First-principles data

Task: estimate the DFT (r2SCAN) result for Bi2La2O7 [Fd-3m].
Answer: ΔH_f -2.3 eV atom⁻¹

Task: estimate the r2SCAN+rVV10 result for Ag2S3SnTeZn [Cm].
Answer: ΔH_f -0.4 eV atom⁻¹

Task: estimate the DFT (r2SCAN) result for ordered Hf0.5Zr0.5O2 [P4/nbm].
Answer: ΔH_f -3.7 eV atom⁻¹

Task: estimate the r2SCAN+rVV10 result for ZnInAsSe [R3m].
Answer: ΔH_f -0.5 eV atom⁻¹

Q: What does DFT (r2SCAN) give for Sr2GdRuO6 [P21/c]?
A: The ΔH_f is -2.7 eV atom⁻¹.

Task: estimate the DFT (r2SCAN) result for Ca3NbO6 [R-3].
Answer: ΔH_f -3.0 eV atom⁻¹

Task: estimate the DFT (r2SCAN) result for Lu2MoO6 [I-42m].
Answer: ΔH_f -3.1 eV atom⁻¹

Task: estimate the DFT (r2SCAN) result for Al2Ca3O6 [I4/mmm].
Answer: ΔH_f -3.2 eV atom⁻¹
Experimentally, Al2Ca3O6 (Pa-3) has a formation enthalpy of -3556.4 kJ/mol (298 K).

Q: What does DFT (r2SCAN) give for LaO6PtSb [P312]?
A: The ΔH_f is -2.0 eV atom⁻¹.

Q: What does r2SCAN+rVV10 give for BeI2 [I41/acd]?
A: The ΔH_f is -0.7 eV atom⁻¹.
Measurements on BeI2 (phase not stated) find a formation enthalpy of -192.46 kJ/mol, or -0.6649 eV/atom.

Q: What does DFT (r2SCAN) give for SrCa2F6 [I4/mmm]?
A: The ΔH_f is -4.2 eV atom⁻¹.

Task: estimate the DFT (r2SCAN) result for La4MnOS6 [P63mc].
Answer: ΔH_f -2.5 eV atom⁻¹

Q: What does r2SCAN+rVV10 give for BiInSe3 [Cmc21]?
A: The ΔH_f is -0.5 eV atom⁻¹.

Q: What does r2SCAN+rVV10 give for Cl6HoNa3 [P21/c]?
A: The ΔH_f is -2.4 eV atom⁻¹.

Q: What does r2SCAN+U give for BaFe4O7Y [C2]?
A: The ΔH_f is -2.2 eV atom⁻¹.

Task: estimate the DFT (r2SCAN) result for LaS3Sc [Pnma].
Answer: ΔH_f -2.4 eV atom⁻¹

Task: estimate the r2SCAN+U result for Ca2Fe7O11 [C2/m].
Answer: ΔH_f -2.0 eV atom⁻¹

Task: estimate the r2SCAN+U result for Ba2FeO6Ta [Fm-3m].
Answer: ΔH_f -3.0 eV atom⁻¹

Q: What does r2SCAN+rVV10 give for LiTcO4·3H2O [P63mc]?
A: The ΔH_f is -1.4 eV atom⁻¹.

Task: estimate the DFT (r2SCAN) result for SrCa6O(PO4)4 [R-3m].
Answer: ΔH_f -3.2 eV atom⁻¹

Q: What does DFT (r2SCAN) give for TlLuS2 [R-3m]?
A: The ΔH_f is -1.7 eV atom⁻¹.

Q: What does r2SCAN+U give for CoCuF6Ni [C2/c]?
A: The ΔH_f is -2.1 eV atom⁻¹.

Task: estimate the DFT (r2SCAN) result for AlMnNd3S7 [P63].
Answer: ΔH_f -2.0 eV atom⁻¹

Q: What does DFT (r2SCAN) give for L21 Au2InTi?
A: The ΔH_f is -0.3 eV atom⁻¹.

Q: What does DFT (r2SCAN) give for BaNiS2 [P4/nmm]?
A: The ΔH_f is -1.4 eV atom⁻¹.

Task: estimate the DFT (r2SCAN) result for AsCu3Se4 [P-43m].
Answer: ΔH_f -0.2 eV atom⁻¹
Measurements on AsCu3Se4 (I-42m) find a formation enthalpy of -146.3 kJ/mol (powder, 298 K, EMF).

Q: What does DFT (r2SCAN) give for LaMoO5 [P21/c]?
A: The ΔH_f is -2.6 eV atom⁻¹.

Q: What does r2SCAN+rVV10 give for GaSe2 [P1]?
A: The ΔH_f is -0.5 eV atom⁻¹.

Task: estimate the DFT (r2SCAN) result for BBa2N3Sr [P4/mmm].
Answer: ΔH_f -1.0 eV atom⁻¹

Task: estimate the r2SCAN+U result for La2NiAlO6 [C2/m].
Answer: ΔH_f -3.1 eV atom⁻¹

Q: What does DFT (r2SCAN) give for La6Al2SiS14 [P3]?
A: The ΔH_f is -2.1 eV atom⁻¹.

Q: What does DFT (r2SCAN) give for Be3O4Zn [I-42m]?
A: The ΔH_f is -2.6 eV atom⁻¹.